GW (G0W0 from r2SCAN) predicts that Br2HgI2Na2 [P1] (on the lattice of Ag2HgBr2I2) has a theoretical smallest direct gap of 4.387 eV.

B3LYP predicts that AgCsMgTe2 [I-4m2] (-1.5% uniaxial strain along [100]) has a theoretical smallest direct gap of 2.871 eV.

HISS gives Cd2Pb2S3Te [Pm] (+4.5% uniaxial strain along [010]) a theoretical smallest direct gap of 2.451 eV, an energy relative to the unstrained cell of 6.848 meV/atom and a uniaxial stress, positive in tension of 1.596 GPa.

HSE06 predicts that GaInN6Sc4 [P2/m] has a theoretical smallest direct gap of 2.156 eV.

HSE06 gives Ga2GeN4Zn [Pm] a theoretical smallest direct gap of 2.279 eV. As measured, Ga2GeN4Zn (alloy, P63mc) has a band gap of 3.02 eV.

HISS predicts that Pb2SnSSe2 [P-3m1] (+1% biaxial strain in the (10-10) plane) has a theoretical smallest direct gap of 0.541 eV, an energy relative to the unstrained cell of 1.633 meV/atom and a mean in-plane stress, positive in tension of 0.945 GPa.

r²SCAN gives GeO4Ti [I-4m2] (-3% biaxial strain in the (001) plane, other dimensions held) a theoretical smallest direct gap of 3.267 eV.

HSE06 predicts that wurtzite boron antimonide has a theoretical smallest direct gap of 2.004 eV.

mTASK gives Al2As2GaInSb2 [Cm] (+3.6% uniaxial strain along [010], other dimensions held) a theoretical smallest direct gap of 0.990 eV.

PBE0 predicts that α-germanium telluride has a theoretical smallest direct gap of 1.687 eV.

HSE06 predicts that ottemannite (tin sesquisulfide) (+1.5% uniaxial strain along [010]) has a theoretical smallest direct gap of 1.613 eV, an energy relative to the unstrained cell of 1.261 meV/atom and a uniaxial stress, positive in tension of 1.047 GPa.

r²SCAN predicts that TeO2 (tellurium dioxide) [C2] (+3% biaxial strain in the (100) plane, other dimensions held) has a theoretical smallest direct gap of 3.570 eV. Measurements on unstrained TeO2 (alpha-TeO2 (paratellurite), P41212) find a smallest direct gap of 3.79 eV (powder, diffuse reflectance spectroscopy).

r²SCAN predicts that Ge7Si4Sn [P1] (+0.8% biaxial strain in the (001) plane) has a theoretical smallest direct gap of 0.415 eV.

rSCAN gives InN2Sc [R3m] (-0.75% uniaxial strain along [0001]) a theoretical smallest direct gap of 1.677 eV.

GGA-PBEsol predicts that AlAs4Ga2In [P-42m] has a theoretical smallest direct gap of 0.434 eV.

DD-RSH-CAM predicts that KBiSe2 [R3m] (at 6 GPa) has a theoretical smallest direct gap of 2.110 eV. Measurements on KBiSe2 (alloy, Fm-3m) at ambient pressure find a band gap of 0.84 eV (diffuse reflectance).

r2SCAN+D3(BJ) predicts that As2OS2 [Cmc21] has a theoretical smallest direct gap of 1.553 eV.

ωB97X gives BFTe [R3m] a theoretical smallest direct gap of 7.924 eV.

r²SCAN gives Ga2S3 (gallium(III) sulfide) [Imm2] a theoretical smallest direct gap of 2.088 eV. As measured, Ga2S3 (Cc) has a band gap of 2.8 eV.

HSE06 predicts that MgGeP2 (magnesium germanium phosphide) [P-4m2] (-1.5% uniaxial strain along [100]) has a theoretical smallest direct gap of 1.070 eV, an energy relative to the unstrained cell of 1.947 meV/atom and a uniaxial stress, positive in tension of -1.853 GPa. In experiments on unstrained MgGeP2 (sphalerite, F-43m), the band gap is 2.0 eV.

CAM-B3LYP predicts that B2LuO6Sc [R-3] (+1% uniaxial strain along [0001], other dimensions held) has a theoretical smallest direct gap of 9.914 eV, an energy relative to the unstrained cell of 0.661 meV/atom and a uniaxial stress, positive in tension of 1.969 GPa.

HSE06 predicts that AuBa2ClO2 [R-3m] (+2% biaxial strain in the (11-20) plane) has a theoretical smallest direct gap of 3.606 eV.

r²SCAN gives Ag3AuS2 [R32] a theoretical smallest direct gap of 1.757 eV.

HSE06 gives cubic barium disilicide a theoretical smallest direct gap of 0.368 eV. Measurements on BaSi2 (Pnma) find a smallest direct gap of 1.39 eV (film, 500 nm, 295 K, direct absorption edge from photocurrent spectrum).

GGA-PBEsol predicts that BaCaIP [R3m] has a theoretical smallest direct gap of 1.431 eV.

EV93 predicts that Ga2Se2Te [I41md] (-1.5% biaxial strain in the (110) plane) has a theoretical smallest direct gap of 2.117 eV.

mBJ predicts that Al2PAsO8 [Cmmm] (+2.4% shear strain between [001] and [100]) has a theoretical smallest direct gap of 3.917 eV.

r²SCAN gives zinc blende cadmium selenide [F-43m] (-2% biaxial strain in the (110) plane) a theoretical smallest direct gap of 0.998 eV. When unstrained CdSe (zincblende, F-43m) is measured, the band gap is 1.7 eV (300 K).

GW (G0W0 from HSE06) gives AsGa3InP3 [R3m] a theoretical smallest direct gap of 1.443 eV.

GW (G0W0 from r2SCAN) predicts that β-zirconium molybdate (-1% uniaxial strain along [100]) has a theoretical smallest direct gap of 4.711 eV.

HSE06 predicts that Ga4AlP3As2 [R3m] (+3% biaxial strain in the (10-10) plane) has a theoretical smallest direct gap of 1.641 eV.

HSE06 predicts that MgS2SeZn2 [I-4m2] has a theoretical smallest direct gap of 3.189 eV.